Calculated properties

We ran r2SCAN meta-GGA on NaAgO₂ (P2₁/c, No. 14) and found that its volume is 13 Å³/atom.
When CaCO₃ (C2/c, No. 15) is calculated with r2SCAN meta-GGA, the volume is 11 Å³/atom. As measured, it has a volume of 12.03 Å³/atom (diffraction).
We ran r2SCAN meta-GGA on Nb₂HgZn₂Al₂Si₂ (Cmcm, No. 63) and found that its volume is 16 Å³/atom.
We ran r²SCAN+rVV10 on NbSeO₄ (Cmm2, No. 35) and found that its volume is 16 Å³/atom.
We ran r²SCAN+rVV10 on NiSi₂Sb (P3m1, No. 156) and found that its volume is 18 Å³/atom.
We ran r2SCAN meta-GGA on La₆Co₅GeC₅ (Pmmm, No. 47) and found that its volume is 19 Å³/atom.
We ran r²SCAN+U on Cu₃ZnBeO₅ (P4₂mc, No. 105) and found that its volume is 10 Å³/atom.
When Sc₂IrO₆ (P3̄1m, No. 162) is calculated with r2SCAN meta-GGA, the volume is 11 Å³/atom.
We ran r2SCAN meta-GGA on La2PdAs2 (P63/mmc) and found that its volume is 25 Å³/atom.
When CuPt₂ScO₆ (P2, No. 3) is calculated with r2SCAN meta-GGA, the volume is 11 Å³/atom.
We ran r²SCAN+rVV10 on B1 ThAs and found that its volume is 27 Å³/atom. Experimentally, ThAs (Fm-3m) has a volume of 26.62 Å³/atom (diffraction).
We ran r2SCAN meta-GGA on Ba3FeTiN4 (P2/c) and found that its volume is 19 Å³/atom.